Shear modulus: calculated and measured

### zinc-blende ZnS (F-43m)
| source | value | notes |
|---|---|---|
| experiment | 31.5 GPa | 295 K, Voigt-Reuss-Hill average of measured elastic constants |
| experiment | 32.3 GPa | sphalerite |
| experiment | 30.9 GPa | isotropic average of measured elastic constants |
| PBE0 | 35.1 GPa | calculated |
| DFT (PBE) | 32.92 GPa | calculated |
| B3LYP | 35.1 GPa | calculated |
| DFT-LDA | 37 GPa | calculated |
| HSE06 hybrid DFT | 34.8 GPa | calculated |

### cubic perovskite KNiF3
| source | value | notes |
|---|---|---|
| experiment | 45.6 GPa | cubic perovskite, 298 K, Hill average of measured single-crystal elastic constants, ultrasonic pulse |
| PBE0 | 43.8 GPa | calculated |
| DFT-LDA | 47.5 GPa | calculated |
| HSE06 hybrid DFT | 43.6 GPa | calculated |
| r2SCAN meta-GGA | 46 GPa | calculated |
| DFT (PBEsol) | 43.1 GPa | calculated |

### Mg3Al2Si3O12 (Ia-3d)
| source | value | notes |
|---|---|---|
| experiment | 90 GPa | garnet |
| experiment | 92 GPa | pyrope, garnet, single crystal, 298 K |
| DFT-LDA | 92.5 GPa | calculated |
| HSE06 hybrid DFT | 90.1 GPa | calculated |
| DFT (PBE) | 81.7 GPa | calculated |
| PBE0 | 90.7 GPa | calculated |
| DFT (PBEsol) | 88 GPa | calculated |

### RbCdF3 (Pm-3m)
| source | value | notes |
|---|---|---|
| experiment | 25.7 GPa | perovskite (cubic), 298 K, Hill average from single-crystal constants, ultrasonic pulse |
| RPBE | 18.36 GPa | calculated |
| SevenNet-0 (machine-learned potential) | 22.15 GPa | calculated |
| DFT (PBE) | 22.77 GPa | calculated |